First-principles data

When β-SrSi2 (space group I41/amd) is calculated with DFT-PBEsol, the volume is 22.0 Å³ per atom. As measured, SrSi2 (I41/amd) has a volume of 22.63 Å³/atom (diffraction).

We ran PET-OMAD-S (machine-learned potential) on hcp titanium (-2.4% (0001) biaxial strain) and found that its lowest optical phonon at the zone centre (negative if imaginary) is 116.0 cm⁻¹.

We ran SCAN on zinc-blende aluminum phosphide (-1.5% (001) biaxial strain) and found that its volume is 20.1 Å³ per atom.

We ran DFT-r2SCAN on BGaPSb (space group P3m1) and found that its mean electron mass is 0.37 electron masses.

We ran GFN1-xTB (tight binding) on CGe$_3$ (space group P$\bar{4}$m2) (remark: without LO-TO splitting) and found that its top optical phonon is 442 cm⁻¹.

We ran DFT (LDA) on rutile-type iridium oxide (under 6 GPa pressure) and found that its density of states within about 0.2 eV of the Fermi level is 0.439 states/eV per atom.

When L12 Au$_3$Li is calculated with DFT-PBEsol, the volume is 15.8 Å³ per atom. In the lab, it shows a volume of 15.68 Å³/atom (diffraction).

We ran PBEsol on HSE06 bands + spin-orbit coupling on AlGaN$_2$ (space group P4/mmm) (+2.4% (001) biaxial strain) and found that its electron mobility at 300 K (mean over directions) is 649.4 cm²/(V s), its electron mobility at 300 K (in the strained plane, on average) is 609.3 cm²/(V s), its electron mobility at 300 K (normal to the strained plane) is 729.6 cm²/(V s), its hole mobility at 300 K (mean over directions) is 92.13 cm²/(V s), its hole mobility at 300 K (in the strained plane, on average) is 59.55 cm²/(V s) and its hole mobility at 300 K (normal to the strained plane) is 157.3 cm²/(V s). When Al0.5Ga0.5N (alloy, P63mc) is measured, the electron mobility is 74 cm²/(V s) (film, 4.4e+18 carriers per cm³, n-type, Si-In co-doped). When Al0.5Ga0.5N (alloy, wurtzite, P63mc) is measured, the hole mobility is 2.7 cm²/(V s) (film, 2.2e+17 carriers per cm³, p-type, Mg-doped, on AlN/sapphire template).

When AgIrMoRu (space group P3m1) is calculated with DFT-r2SCAN, the calculated band gap is 0.00 eV.

When zinc-blende gallium phosphide (space group F$\bar{4}$3m) (under 2 GPa pressure) is calculated with B3LYP, the calculated smallest direct gap is 3.268 eV. In experiments on GaP (F-43m) at ambient pressure, the smallest direct gap is 2.78 eV (298 K, at zone centre).

We ran PET-OMAD-S (machine-learned potential) on Zn3HgSe4 (space group P-43m) and found that its volume is 23.8 Å³ per atom.

When C$_2$TaV (space group P$\bar{6}$m2) is calculated with AM05, the density of states within about 0.2 eV of the Fermi level is 0.546 states/eV per atom and the mean Fermi velocity is 4.641 10⁵ m/s.

When LaRu2 (space group P6/mmm) is calculated with LDA (VWN), the density of states within about 0.2 eV of the Fermi level is 1.153 states/eV per atom and the mean Fermi velocity is 3.154 10⁵ m/s.

When hcp cadmium (space group P6$_3$/mmc) is calculated with DFT-r2SCAN (remark: doubtful: it relaxed to a cell whose proportions differ from the given one's by over 8%), the resistivity from phonons at 300 K (in the basal plane) is 10.22 μΩ cm, the resistivity from phonons at 300 K (along c) is 15.70 μΩ cm, the electron-phonon coupling constant λ is 0.676 and the electrons' mean free path at 300 K is 11.50 nm. Experimentally, it has a resistivity of 6.9 μΩ cm (in the basal plane, heading says room temperature, text says near 0 C), a resistivity of 7.79 μΩ cm (hexagonal, single crystal, along c, 273 K) and an electron–phonon coupling constant of 0.4 (empirical, from tunnelling, Tc and specific heat).

We ran DFT-PBEsol on HgMgS$_2$ (space group P3m1) and found that its lowest optical phonon at the zone centre (negative if imaginary) is 44.31 cm⁻¹.

We ran MS2 on cubic gallium arsenide (-4.5% (001) biaxial strain) and found that its calculated band gap is 1.04 eV. Experimentally, unstrained GaAs (sphalerite, F-43m) has a band gap of 1.42 eV (298 K).

When fcc silver (+1.5% (001) biaxial strain) is calculated with CHGNet 0.3.0 (machine-learned potential), the volume is 18.1 Å³ per atom. Measurements on unstrained Ag (Fm-3m) find a volume of 16.87 Å³/atom (diffraction).

When B2 cesium chloride is calculated with AM05, the volume is 35.2 Å³ per atom. Measurements on it find a volume of 34.84 Å³/atom (diffraction).

We ran revPBE on C$_2$SiTi (space group P3m1) (+1% [1$\bar{1}$00] uniaxial strain) (remark: doubtful: the k-points may have missed a band edge, or a crossing of bands) and found that its calculated band gap is 1.09 eV.

We ran DFT-PBEsol on NbW (space group Pm$\bar{3}$m) and found that its volume is 16.5 Å³ per atom.

We ran DFT-PBEsol on CSnTi$_2$ MAX phase and found that its resistivity at 300 K is 13.4 μΩ cm.

When NaCl-type strontium telluride (+0.8% (001) biaxial strain) is calculated with LDA (VWN) (remark: doubtful), the mean electron mass is 0.34 electron masses.

We ran DFT (LDA) on MgSnZn (space group F$\bar{4}$3m) and found that its elastic constant C44 is 30.78 GPa, its Poisson's ratio (Hill average) is 0.303, its longitudinal speed of sound in a polycrystal is 4.174 km/s, its transverse speed of sound in a polycrystal is 2.220 km/s and its elastic Debye temperature is 269.6 K.

When tantalum phosphide (space group P$\bar{6}$m2) is calculated with DFT-r2SCAN, the density of states within about 0.2 eV of the Fermi level is 0.141 states/eV per atom, the Drude plasma energy (mean over directions) is 2.147 eV, the Drude plasma energy (in the basal plane) is 1.908 eV, the Drude plasma energy (along c) is 2.560 eV, the resistivity times mean free path, ρλ (mean over directions) is 51.08 10⁻¹⁶ Ω m² and the resistivity times mean free path, ρλ (in the basal plane) is 62.81 10⁻¹⁶ Ω m².

When CdSSeZn (space group P3m1) is calculated with DFT (LDA), the volume is 22.5 Å³ per atom.

We ran DFT-PBEsol on PbTiS3 (space group P4mm) and found that its shear modulus (Hill average) is 13.45 GPa, its Young's modulus (Hill average) is 35.42 GPa, its elastic constant C11 is 82.32 GPa, its elastic constant C12 is 47.17 GPa, its elastic constant C13 is 28.66 GPa and its elastic constant C33 is 22.10 GPa.

We ran GW (G₀W₀@PBE) on AlBN$_2$ (space group P$\bar{4}$m2) and found that its calculated smallest direct gap is 4.518 eV.

We ran DFT-PBEsol on NaNCO (space group R3m) and found that its elastic constant C13 is 20.67 GPa, its elastic constant C33 is 94.13 GPa, its elastic constant C44 is 0.53 GPa and its Poisson's ratio (Hill average) is 0.406.

We ran DFT-PBEsol on Mg4Ag4SbAs3 (space group P-43m) and found that its bulk modulus is 73 GPa.

We ran DFT-r2SCAN on Ga$_2$V (space group P6/mmm) and found that its density of states within about 0.2 eV of the Fermi level is 0.683 states/eV per atom and its mean Fermi velocity is 2.780 10⁵ m/s.

We ran PET-OMAD-S (machine-learned potential) on GeHf$_4$Ni$_4$Sn$_3$ (space group P$\bar{4}$3m) and found that its shear modulus (Hill average) is 71.51 GPa, its Young's modulus (Hill average) is 181.6 GPa, its highest zone-centre vibration of the computed cell is 240.5 cm⁻¹, its energy of mixing from HfNiSn and HfNiGe in the F-43m structure is 16.55 meV/atom, its Poisson's ratio (Hill average) is 0.270 and its longitudinal speed of sound in a polycrystal is 4.609 km/s.

We ran PBE+D3 on CaF2 (space group Fm-3m) (+2% biaxial strain in the (111) plane) and found that its volume is 14.2 Å³ per atom. In the lab, unstrained CaF2 (Fm-3m) shows a volume of 13.58 Å³/atom (diffraction).